Calculated properties

At the PET-MAD-S 1.6 (machine-learned potential) level, GeBiSbSe4 in I-4m2 (at 8 GPa) shows a cell volume per atom of 24.1 Å³/atom. At the PET-OMat-S+D3(BJ) (machine-learned potential) level, HgCd4Se2Te3 in No. 44 (ε_biax = -0.5% in the (100) plane) shows a cell volume per atom of 32.1 Å³/atom. According to DFT (PBE), ordered Sn0.5Ge0.5 in No. 160 has a cell volume per atom of 30.8 Å³/atom. At the GFN1-xTB (tight binding) level, ordered InP0.8As0.2 in No. 44 shows a cell volume per atom of 26.9 Å³/atom. At the MACE-MPA-0 (machine-learned potential) level, InScO3 in No. 155 (at 8 gigapascals) shows a cell volume per atom of 12.1 Å³/atom. According to r2SCAN+rVV10, Ni5Pt2IrSi8 in No. 6 has a cell volume per atom of 12.9 Å³/atom. According to PBE+D3(BJ), TiZrHfTe6 in No. 156 has a cell volume per atom of 27.3 Å³/atom. At the DFT (PBEsol) level, Pd3Pt3GeSi2 in No. 38 (ε_biax = +1.2% in the (001) plane) shows a cell volume per atom of 14.5 Å³/atom. At the PET-MAD-S 1.6 (machine-learned potential) level, Ta2SrBaO6 in No. 123 (under uniaxial strain of -0.8% in the [100] direction) shows a cell volume per atom of 13.3 Å³/atom. According to rev-vdW-DF2, Al2NP in No. 187 has a cell volume per atom of 20.3 Å³/atom. According to PET-OMat-S (machine-learned potential), C15 Ir2Ca in No. 227 has a cell volume per atom of 18.1 Å³/atom. According to r2SCAN meta-GGA, Y2La4O9 in No. 12 (ε_biax = -1.5% in the (001) plane) has a cell volume per atom of 15.1 Å³/atom. In the lab, ZrGeTe4 (Cmc21) shows a volume of 29.04 Å³/atom (150 K, diffraction). According to PET-MAD-S 1.6+D3(BJ) (machine-learned potential), ZrGeTe4 in No. 36 has a cell volume per atom of 29.5 Å³/atom. When CuO (C2/c) is measured, the volume is 10.13 Å³/atom (diffraction). According to DFT (PBEsol), CuO in P42/mmc has a cell volume per atom of 10.7 Å³/atom. At the DFT-LDA level, Zn2SSe in P-6m2 (at 4 GPa) shows a cell volume per atom of 16.2 Å³/atom. As measured, Sn (I41/amd) has a volume of 27.06 Å³/atom (298 K, diffraction). According to DFT (PBE), Sn in Pm-3m (started as R-3m) has a cell volume per atom of 29.5 Å³/atom. At the MACE-MPA-0 (machine-learned potential) level, Cr5Te8 in P-3m1 (at 1 GPa) shows a cell volume per atom of 25.3 Å³/atom. In the lab, unstrained HgCsCl3 (Pm-3m) shows a volume of 32.20 Å³/atom (diffraction). At the DFT (PBE) level, cubic HgCsCl3 in No. 221 (under uniaxial strain of -1.5% in the [110] direction) shows a cell volume per atom of 31.4 Å³/atom. At the DFT-LDA level, GeSi3C3Sn in No. 6 (under uniaxial strain of +0.75% in the [001] direction) shows a cell volume per atom of 13.6 Å³/atom. According to r2SCAN+rVV10, W2Ta3C5 in No. 166 has a cell volume per atom of 10.8 Å³/atom. At the Stillinger-Weber (force field) level, Zn4S3Se in P3m1 (+2% uniaxial strain along [11-20]) shows a cell volume per atom of 20.7 Å³/atom. As measured, CuNa2F4 (P21/c) has a volume of 12.26 Å³/atom (diffraction). At the DFT (PBE) level, CuNa2F4 in No. 14 shows a cell volume per atom of 12.9 Å³/atom. As measured, unstrained GaN (P63mc) has a volume of 11.52 Å³/atom (diffraction). At the DFT (PBEsol) level, wurtzite GaN (ε_biax = +1.2% in the (11-20) plane) shows a cell volume per atom of 11.6 Å³/atom. According to PET-MAD-S 1.6 (machine-learned potential), AlGa6Sb7 in No. 160 has a cell volume per atom of 29.0 Å³/atom.